Computed values

HSEsol run on MgLaCu2P2 (P-3m1) finished: computed band gap = 0.00 eV
PBEsol run on Mg2ZnO3 (Cmc2_1) finished: computed band gap = 2.49 eV
PBEsol run on CoMnB (Fmmm) finished: computed band gap = 0.00 eV
PBEsol run on Ga3B2NAs4 (R3m) finished: computed band gap = 0.00 eV
HISS+SOC run on Cu4TiTe4 (I-42m), +1.5% uniaxial strain parallel to [110] finished: computed band gap = 1.56 eV
HSEsol run on MgHfPd2 (P4/mmm) finished: computed band gap = 0.00 eV
DD-RSH-CAM run on Rb3LaBr6 (C2/m) finished: computed band gap = 7.51 eV
HSE06 run on mercuric cyanamide (HgCN2) (P2_1/c), biaxial ε∥ = +3%, (010) plane finished: computed band gap = 3.34 eV
HSE06 run on MnHfF6 (P-1) (remark: doubtful) finished: computed band gap = 6.04 eV
HSE06 run on Ga3AsSb2 (Pmm2) finished: computed band gap = 0.63 eV
r2SCAN run on Pt5Tl (Cmmm) finished: computed band gap = 0.00 eV
PBEsol run on AuGaSTe (I2_12_12_1), in the AgGaSTe lattice finished: computed band gap = 0.00 eV
TASK run on Ruddlesden–Popper Cs2PbCl2I2 finished: computed band gap = 3.83 eV [measured: optical gap 3.04 eV]
HSE06 run on Mg3CdO4 (C2/m), in the Mg3ZnO4 lattice finished: computed band gap = 4.59 eV
HSE06 run on Ag2CaPbCl6 (R3) finished: computed band gap = 4.42 eV
N12-SX run on HfFeNiSi2 (I-4m2), uniaxial strain ∥ [001]: -2.4%, transverse dimensions constant finished: computed band gap = 0.00 eV